Compound & Space group & Case & measured & Theory & Remark & Result \\
\hline
breithauptite (SbNi) & P63/mmc & - & volume = 17.28 Å³/atom (diffraction) & PBE & - & V/N 17.8 Å3/atom \\
(010)-oriented Pb$_{3}$Se$_{2}$Te surface & P2$_{1}$/m, no. 11 & t$_{film}$ = 8.8 Å & - & PBE & - & ionization energy 4.62 eV \\
(11$\bar{2}$0)-oriented AlBAsSb surface & R3m, no. 160 & t$_{film}$ = 7.8 Å & - & PBE & - & electron affinity χ 4.33 eV \\
(10$\bar{1}$0)-oriented Co$_{2}$Cu surface & P$\bar{3}$m1, no. 164 & t$_{film}$ = 6.4 Å & - & PBEsol & - & WF 4.59 eV \\
orthorhombic PtSi & Pnma & (010) surface, 7.2 Å film & - & r2SCAN & - & mean nearest-neighbor separation 2.370 Å; film thickness t from the outermost nuclear positions 5.361 Å; shortest nearest-neighbor distance 2.343 Å \\
6H-cadmium iodide & P$\bar{3}$m1, no. 164 & atomically thin sheet, 3 monolayers & - & PET-OMat-S+D3(BJ) (machine-learned potential) & - & cleavage energy 0.22 J/m^2 \\
MgCNi3 & Pm-3m & neutral C vacancy, 35-atom cell, from the pure elements & - & r2SCAN & doubtful: it includes the strain energy of another functional's geometry & formation energy 0.06 eV \\
Cs2PdI6 & I4/mmm & (100) surface, 18.5 Å film & - & r2SCAN & - & electron affinity χ 5.47 eV \\
(0001)-oriented hexagonal GdH$_{3}$O$_{3}$ surface & - & t$_{film}$ = 3.6 Å & - & CHGNet 0.3.0 (machine-learned potential) & - & specific surface energy 0.13 J/m^2 \\
(010)-oriented TiGeO$_{4}$ surface & Cmmm, no. 65 & t$_{film}$ = 6.4 Å & - & WC & - & calculated band gap 1.76 eV \\
HfSiC$_{2}$ & R3m, no. 160 & - & - & PBE & - & unit-cell parameter a 3.310 Å; c 16.79 Å \\
(100)-oriented PbFCl-type barium hydride chloride surface & - & t$_{film}$ = 4.4 Å & - & HSE06 & - & ionization energy 6.43 eV \\
Mg$_{5}$ZnO$_{6}$ & P31m, no. 157 & - & - & PBE0@PBE & - & calculated largest gap near E$_{F}$ 5.465 eV; calculated E$_{LUMO}$ − E$_{HOMO}$ 5.465 eV \\
In2Ga4PAs5 & Pmm2 & - & - & HSE06@PBE & - & calculated largest gap near E$_{F}$ 1.020 eV; calculated E$_{LUMO}$ − E$_{HOMO}$ 1.020 eV \\
TiPt$_{2}$S$_{2}$Se$_{4}$ & Cm, no. 8 & atomically thin sheet, 1L & - & PBE+D3(BJ) & doubtful & ionization energy 5.44 eV \\
HfZrMo$_{4}$ & F$\bar{4}$3m, no. 216 & - & - & PBE & - & unit-cell parameter a 7.585 Å \\
SnSiO4 & Cmmm & neutral Si vacancy, under +1.5% of biaxial strain in the (001) plane ({001} on the underlying tetragonal axes), 24-atom cell & - & PBEsol & doubtful & total spin magnetic moment of the cell 3.97 μ_B \\
BaAl$_{2}$TiO$_{6}$ & R$\bar{3}$, no. 148 & - & - & PBE & - & unit-cell parameter a 5.029 Å; c 19.00 Å \\
ScAlN2 & P3m1 & (11-20) surface, 6.7 Å film & - & LDA & - & electron affinity χ 2.36 eV \\
In$_{2}$AlPSb$_{2}$ & Cm, no. 8 & - & - & PET-OMAD-S (machine-learned potential) & without LO-TO splitting & highest optical phonon frequency at Γ 400 1/cm \\
WMo$_{3}$Se$_{4}$Te$_{4}$ & Imm2, no. 44 & neutral fluorine in an interstitial position, 24-atom simulation cell & - & PBE & doubtful & total spin magnetic moment of the cell 0.000 μ_B; largest local spin magnetic moment μ$_{spin}$ 0.000 μ_B \\
In$_{3}$GaSe$_{2}$S$_{2}$ & P3m1, no. 156 & substitutional germanium on the indium site (next to 1 Ga and 3 S), doped with 8.33% germanium & - & LDA & doubtful: the moment doesn't fit the electron count, so bands are partly filled on this k-mesh & total spin magnetic moment of the cell 0.661 μ_B; largest local spin magnetic moment μ$_{spin}$ 0.113 μ_B \\
TaNbN & Cm, no. 8 & - & - & PBE & - & N(E) within ~0.4 eV of E$_{F}$ 0.398 states/eV per atom \\
Sc$_{2}$GaN$_{3}$ & I4/mmm, no. 139 & substitutional zirconium on the gallium site, substitution level 1/5 & - & PBEsol & - & ΔE$_{sub}$ -3.83 eV \\
AlBSb$_{2}$ & R3m, no. 160 & neutral boron-site vacancy, 28-atom simulation cell, with respect to the elemental phases & - & PBEsol & - & formation energy -1.37 eV \\
Sn2GeSiO8 & C2 & neutral Ge-on-Sn antisite, 24-atom cell, from the pure elements & - & PBEsol & doubtful & formation energy -0.89 eV \\
manganese phosphorus trisulfide (MnPS$_{3}$) & C2/m, no. 12 & atomically thin sheet, 1L & - & MACE-MPA-0 (machine-learned potential) & not the ground state; doubtful: it includes the strain energy of another functional's geometry & heat of formation -0.42 eV atom⁻¹ \\
VNiSi & F-43m & (110) surface, 3.8 Å film & - & PBEsol & doubtful & N(E) within ~0.2 eV of E$_{F}$ 0.425 states/eV per atom; spin polarization around the Fermi energy 45.57 % \\
Ge$_{2}$Sn & P$\bar{3}$m1, no. 164 & - & - & PBE & - & V/N 28.1 Å3/atom \\
SnGeSi2O8 & P1 & - & - & SevenNet-l3i5 (machine-learned potential) & - & V/N 18.6 Å3/atom \\
nickel (Ni) & - & slab cut parallel to the (001) plane, around 9 angstroms thick, outermost nickel swapped out for iron & - & PBEsol & - & mean nearest-neighbor separation 2.449 Å; distance between the outermost atomic planes 7.042 Å; substituent–host nearest-neighbor distance in the film 2.475 Å \\
Ga2SeS & P3m1 & - & - & PBE+D3(BJ) & - & calculated smallest direct gap 1.150 eV \\